Calculated properties

MACE-MPA-0 (machine-learned potential) predicts that NbGeSiO6 in P2 (remark: doubtful: it relaxed to a cell whose proportions differ from the given one's by over 8%) has a mean atomic volume of 17.8 Å^3/atom.
GGA-PBE predicts that TaZrHf2O8 in Pmm2 (ε_biax = +0.5% in the (001) plane) has an E_strain of 0.867 meV atom⁻¹ and an avg. in-plane stress (+ = tension) of 2.784 GPa.
GGA-PBE gives Ni5Co4Fe3 in Pmm2 (under +3.6% shear between [001] and [010]) a D(E) averaged from about 0.4 eV below to about 0.4 eV above EF of 0.829 states/eV per atom, a degree of spin polarisation around EF of -50.49 % and a largest on-site spin moment of 2.724 μ_B.
GGA-PBE gives SnGe in F-43m a bulk modulus K of 46 GPa.
DFT-LDA gives ZrSc2SiO7 in Cmc2_1 (remark: doubtful) a harmonic average of the effective mass of holes over crystal directions of 1.593 m₀.
EAM (force field) predicts that TaZr in Cmmm has a lowest optical phonon frequency at Γ (imaginary shown as negative) of 75.22 cm-1.
DFT-LDA predicts that Al3PtRu4Ti2 in R3m (ε = +3% along [0001], all other strain components zero) has a D(E) averaged from about 0.2 eV below to about 0.2 eV above EF of 0.357 states/eV per atom, an E_strain of 13.73 meV atom⁻¹ and a uniaxial stress (tension positive) of 10.41 GPa.
r²SCAN gives ordered Rb0.5Li0.5Au in P4/mmm (8 GPa) (remark: doubtful) a Fermi velocity averaged over the Fermi surface of 5.622 10⁵ m/s.
GGA-PBEsol gives Ru2SrPbO6 in Imm2 (lattice fixed to that of BaSrRu2O6) an average nearest-neighbour interatomic distance of 2.101 Å and an average nearest-neighbor distance at the 12-coordinate Pb site of 2.805 Å.
PET-MAD-S 1.6+D3(BJ) (machine-learned potential) predicts that Sb2Se2Te in R-3m (-1% biaxial strain in the (0001) plane) (remark: without LO-TO splitting) has a highest phonon wavenumber at q = 0 (without LO–TO splitting) of 211 cm-1.
r²SCAN predicts that TiSiC2 in R3m (-2% biaxial strain in the (0001) plane) has a static k value of 18.2.
MACE-MPA-0 (machine-learned potential) gives Zn3AuMn4 in P4/mmm (ε_[100] = -1%, uniaxial) a mean atomic volume of 14.6 Å^3/atom.
GGA-PBE predicts that ordered Si0.5Ge0.5 in Cm has a unit-cell parameter a of 13.13 Å, a lattice constant b of 3.961 Å, a lattice constant c of 9.695 Å, a crystallographic density Dx of 3.810 g cm⁻³, an average nearest-neighbour interatomic distance of 2.400 Å and a ∠(a, c) of the conventional cell of 119.5 deg.
rVV10 predicts that orthorhombic InLaO3 (ε_biax = +2% in the (001) plane) has a calculated Eg^dir of 2.477 eV.
GW (G0W0@PBE) predicts that SiGeN2O in P2_1 (ε_biax = +2% in the (100) plane) has a calculated bandgap of 5.67 eV.
PBE+D3(BJ) gives 3R-MoSSe (ε_biax = -1% in the (0001) plane) a lowest optical phonon frequency at Γ (imaginary shown as negative) of 207.5 cm-1, an average ε∞ of 13.87 and a directionally averaged long-wavelength refractive index of 3.724.
PBE+D3(BJ) predicts that ReW3S8 in Pmm2 (ε = +2.4% along [001], all other strain components zero) has a D(E) averaged from about 0.4 eV below to about 0.4 eV above EF of 0.219 states/eV per atom, an E_strain of 6.178 meV atom⁻¹ and a uniaxial stress (tension positive) of 4.676 GPa.
GGA-PBEsol predicts that AlZnMn2 in P4/mmm (under +1.5% shear between [110] and [001]) has a magnetic moment per atom of 1.25 μB per atom.
PBE+D3(BJ) predicts that TiZnPbS4 in R3m has a crystallographic density Dx of 4.780 g cm⁻³, an average nearest-neighbour interatomic distance of 2.443 Å, a unit-cell parameter a of 3.619 Å, a lattice constant c of 41.21 Å and an average nearest-neighbor distance at the 6-coordinate Ti site of 2.478 Å.
BLYP gives YLa3O6 in Pm (ε_biax = -0.5% in the (001) plane) a mean atomic volume of 16.7 Å^3/atom.
AM05 predicts that InPt5As in P4/mmm has a mean atomic volume of 16.1 Å^3/atom.
GGA-PBE gives SnIn in P6_3/mmc a D(E) averaged from about 0.2 eV below to about 0.2 eV above EF of 0.522 states/eV per atom and a Fermi velocity averaged over the Fermi surface of 10.05 10⁵ m/s.
DFT-LDA predicts that a sheet of MoSe2 (on the lattice of MoS2) has an E_vac − E_VBM of 5.41 eV.
GFN1-xTB (tight binding) gives hexagonal Ni2Si (10 GPa) a mean atomic volume of 11.4 Å^3/atom. Experimentally, Ni2Si (P63/mmc) at ambient pressure has a volume of 10.22 Å³/atom (diffraction).
PET-MAD-S 1.6 (machine-learned potential) predicts that CsKClI in R3m (remark: without LO-TO splitting) has a highest phonon wavenumber at q = 0 (without LO–TO splitting) of 129 cm-1.
PET-OMat-S (machine-learned potential) gives Ni4Pd2PtFe in Pmm2 a lowest optical phonon frequency at Γ (imaginary shown as negative) of 102.8 cm-1.
HSEsol predicts that LiF2 in Cmce (lattice fixed to that of AgF2) has a calculated bandgap of 0.00 eV.
DFT-LDA gives Cu3PS4 in P2_1 a D(E) averaged from about 0.4 eV below to about 0.4 eV above EF of 0.465 states/eV per atom.
r²SCAN gives WHfO4 in Pc a D(E) averaged from about 0.4 eV below to about 0.4 eV above EF of 0.343 states/eV per atom.
GLLB-SC predicts that GeHfO3 in Amm2 has a calculated bandgap of 4.39 eV.
HSE06@PBE gives KO3Cl phase II in R3m a calculated Eg^dir of 6.761 eV. Measurements on KO3Cl (P21/m) find a band gap of 8.0 eV (reflection and photoemission yield spectra).
GGA-PBE predicts that WSnO5 in I4mm has a conduction-band effective mass of 1.00 m₀.